{"formula": "hexagonal pentatitanium trisilicide", "xc": "DFT (PBEsol)", "bulk modulus K [GPa]": 150, "lab value": "bulk modulus = 140 GPa (single crystal, Hill average of elastic constants measured by resonance)"}
{"formula": "orthorhombic Mn5Ge2Si", "sg": "Cmcm", "xc": "DFT (r2SCAN)", "bulk modulus K [GPa]": 123}
{"formula": "orthorhombic RbAu(OH)4", "sg": "I222", "xc": "r2SCAN+rVV10", "bulk modulus K [GPa]": 37}
{"formula": "BiZr9Te17", "sg": "P3m1", "xc": "DFT (r2SCAN)", "bulk modulus K [GPa]": 21}
{"formula": "Na2MoO4", "sg": "Fd-3m", "xc": "r2SCAN+rVV10", "bulk modulus K [GPa]": 64}
{"formula": "cubic yttrium nickel silicide (Y6Ni16Si7)", "sg": "Fm-3m", "xc": "DFT (r2SCAN)", "bulk modulus K [GPa]": 152}
{"formula": "orthorhombic TaS2Cl2", "sg": "Fddd", "xc": "DFT (r2SCAN)", "bulk modulus K [GPa]": 34}
{"formula": "cubic lanthanum aluminum oxide (La3Al5O12)", "sg": "Ia-3d", "xc": "DFT (r2SCAN)", "bulk modulus K [GPa]": 172}
{"formula": "LaInAs2", "sg": "P3m1", "xc": "r2SCAN+rVV10", "bulk modulus K [GPa]": 58}
{"formula": "trigonal Li2Mg3Al2Te2Se5", "sg": "P-3m1", "xc": "DFT (r2SCAN)", "bulk modulus K [GPa]": 39}
{"formula": "cubic tantalum aluminum carbide (Ta3Al2C)", "sg": "P4132", "xc": "DFT (r2SCAN)", "bulk modulus K [GPa]": 219}
{"formula": "hexagonal Ru-Ir compound RuIr3", "sg": "P63/mmc", "xc": "DFT (r2SCAN)", "bulk modulus K [GPa]": 369, "lab value": "Ir0.75Ru0.25 (alloy, Fm-3m): bulk modulus = 332 GPa (X-ray diffraction in a diamond anvil cell)"}